Computed values

compound, symmetry, case, method, remark, result, experiment
ordered HgTe0.25S0.75, #215, -, DFT-PBEsol, -, crystallographic density D_x 7.699 g/cm³; mean NN distance 2.599 Å; unit-cell parameter a 6.049 Å; mean separation ⟨d⟩ between tellurium and its 4 closest neighbors 2.760 Å; mean separation ⟨d⟩ between sulfur and its 4 closest neighbors 2.576 Å, -
ThCr2Si2-type BaPd2As2, I4/mmm, "neutral As vacancy, 25-atom cell", DFT-r2SCAN, -, average outward relaxation of the first-neighbor shell around the defect 0.504 Å; maximum change in position of a host atom 0.621 Å, -
CoNiSi4, #59, "neutral antisite Si on the Ni sublattice, vs. pure elements, 24 atoms/cell", SevenNet-0 (machine-learned potential), -, E_f 2.30 eV, -
Ru5Pt, #187, "neutral Ru vacancy defect (site 3 of 3), +1.5% biaxial (0001) strain, 24-atom supercell, Ru-rich conditions", DFT-PBE, -, E_f 3.12 eV, -
ordered Sn0.5Ge0.25Si0.25, #160, -, DFT-HSE06, -, theoretical maximum gap around the Fermi energy 0.683 eV; theoretical gap between the highest occupied and lowest unoccupied levels 0.683 eV, -
h-MgO, P63/mmc, -, LAK, -, theoretical minimum vertical band gap 4.256 eV, "MgO (Fm-3m): band gap 7.7 eV (direct, optical)"
HfTi2N3, #139, "(110) face, film thickness 6.5 Å", AM05, doubtful: it includes the strain energy of another functional's geometry, E_surf 1.50 J m⁻², -
CdBrI, #156, "2D form, number of layers: 4", DFT-PBEsol, -, theoretical energy gap 1.54 eV, -
Ge2SiC3, Cm, "neutral Si-on-C antisite (site 3 of 3), 36-atom cell, from the pure elements", PET-OMat-S (machine-learned potential), -, E_f 0.80 eV, -
PtCuAl4, #166, "(11-20) face, film thickness 8.2 Å", PET-OMAD-S (machine-learned potential), -, E_surf 1.43 J m⁻², -
NiO, Fm-3m, -, DFT-PBE, doubtful, density of states within about 0.2 eV of the Fermi energy 0.909 states/eV per atom; mean magnitude of the group velocity on the Fermi surface 4.208 10⁵ m/s, -
copper indium diselenide, #160, "(11-20) face, film thickness 4.1 Å", DFT-PBEsol, -, theoretical energy gap 1.28 eV, bulk CuInSe2 (I-42d): band gap 1.04 eV (298 K)
matlockite-type bismuth chloride oxide, -, -, PBE+D3(BJ), -, one-third of the trace of the high-frequency dielectric tensor 6.149; static refractive index n(0) averaged over directions 2.480; birefringence Δn (n_e − n_o) -0.276, "refractive index 2.15 (tetragonal, E0_1 type, at 589 nm), size of the birefringence 0.03 (bismoclite, at 589 nm)"
ScInN2, Pmmn, "(010) surface, 9.2 Å film", DFT-PBE, -, theoretical energy gap 1.26 eV, -
CsIO3, R3m, "N substituting for O, 1 in 27", r2SCAN+D4, -, theoretical maximum gap around the Fermi energy 1.788 eV; theoretical gap between the highest occupied and lowest unoccupied levels 1.349 eV, undoped CsIO3 (R3m): band gap 4.2 eV (powder)
SnSi5C6, R3, "N substituting for C (site 4 of 4), 1 in 12", DFT-PBE, -, substitution energy E_sub 0.77 eV, -
wurtzite ZnO, P63mc, -, SevenNet-0 (machine-learned potential), -, formation enthalpy -1.47 eV atom⁻¹, formation enthalpy -348.28 kJ/mol (298.15 K)
vacancy-ordered double perovskite cesium hexaiodostannate, -, "substitutional In on the Sn site, site fraction 1/4", DFT-PBEsol, -, theoretical maximum gap around the Fermi energy 0.720 eV; theoretical gap between the highest occupied and lowest unoccupied levels 0.000 eV, -
Pb3SeTe2, P-3m1, "(11-20) surface, 9.1 Å film", HSE06@PBE, -, electron affinity χ 3.68 eV, -
ordered Mg0.25Zn0.75O, #8, -, DFT-PBEsol, -, average volume per atom 11.9 Å^3/atom, -
titanium monosulfide, -, "(11-20) slab, ≈11 Å thick, S → Te substitution at the outermost S sites", AM05, -, magnetic moment 0.12 μ_B/atom, -
PtAu3, #12, -, DFT-PBEsol, -, formation enthalpy 0.03 eV atom⁻¹, -
LiSi2N3, Cmc21, "(110) surface, 13.8 Å film", LAK, -, theoretical energy gap 4.33 eV, bulk LiSi2N3 (Cmc21): band gap 6.4 eV (powder)
tantalum carbide, -, "(110) slab, ≈8 Å thick, Ta → Hf substitution at the outermost Ta sites", DFT-PBEsol, -, work function 3.23 eV, -